Sm2BiO2 (I4/mmm): calculated and measured properties

Lattice constant c
- calculated, PBEsol: 13.79 Å
- expt.: 13.51 Å (powder)

Lattice constant a
- calculated, PBEsol: 3.902 Å
- expt.: 3.953 Å (powder)